Computed values

At the DFT (PBEsol) level, Ba8PdPtP2 in C2/m shows a density of electronic states g(E) within roughly 0.4 eV on either side of the Fermi level of 0.758 states/eV per atom, a Hill-averaged shear modulus GH of 5.00 GPa, a Young's modulus (Voigt–Reuss–Hill average) of 13.36 GPa, a highest zone-center phonon frequency of the computed cell of 208.5 cm-1, an alloy formation enthalpy from the P2/m parent compounds Ba4PtP and Ba4PdP of -0.483 meV/atom and a Hill-averaged Poisson ratio of 0.337.
At the r2SCAN meta-GGA level, Zn2SeTe in P3m1 shows a calculated Eg (direct) of 1.012 eV. Experimentally, ZnSe0.5Te0.5 (alloy, F-43m) has a band gap of 2.3 eV.
According to DFT-LDA, YIn4As5 in I-4m2 has an average volume per atom of 28.5 Å3/atom.
According to r2SCAN meta-GGA, AgPt in P4/mmm (1 + 1 superlattice) has an average volume per atom of 16.2 Å3/atom.
According to r2SCAN meta-GGA, HfGeP in P4/nmm has a formation enthalpy of -0.77 eV atom⁻¹.
According to r2SCAN meta-GGA, ordered ZrSiSe0.75S0.25 in I4mm has a polycrystalline shear wave velocity of 3.454 km s⁻¹ and an elastic Debye temperature θD of 427.9 K.
According to DFT (PBEsol), ordered Sc0.5Al0.5N in R-3m (remark: without LO-TO splitting) has an ω_max(Γ) of 681 cm-1.
At the BEEF-vdW level, WZ InAs shows a calculated band gap of 0.00 eV. In the lab, InAs (wurtzite, P63mc) shows a band gap of 0.44 eV (nanostructure, 300 K, polarized photocurrent spectroscopy).
According to HSE06 hybrid DFT, NaAg2Cl3 in I4/mmm has a calculated Eg (direct) of 4.378 eV, a directionally averaged hole effective mass (harmonic mean) of 0.730 mₑ, a Hill-averaged shear modulus GH of 10.79 GPa, a Young's modulus (Voigt–Reuss–Hill average) of 29.41 GPa, a single-crystal elastic constant C11 of 48.76 GPa and a single-crystal elastic constant C12 of 29.67 GPa.
At the TASK level, Be2Cd3Te5 in I-4m2 shows an effective mass of electrons of 0.19 mₑ.
At the AM05 level, ordered Hg0.75Zn0.25Te in Pm (remark: doubtful: it includes the strain energy of another functional's geometry) shows a formation enthalpy of -0.22 eV atom⁻¹.
According to DFT-LDA, ordered Ga0.8Al0.2P0.4As0.6 in R3m has a directionally averaged hole effective mass (harmonic mean) of 0.129 mₑ.
At the HISS+SOC level, TeCl3 in Cm shows a calculated Eg (direct) of 3.848 eV.
According to DFT (PBEsol), Be3Zn3Te4Se2 in P1 (remark: doubtful: it relaxed to a cell whose proportions differ from the given one's by over 8%) has a formation enthalpy of -0.45 eV atom⁻¹.
At the HSE06 hybrid DFT level, ordered Mg0.5Cd0.5In2O4 in F-43m shows a calculated band gap of 3.00 eV.
According to DFT (PBEsol), TaRhCu4 in F-43m has a bulk elastic modulus of 220 GPa.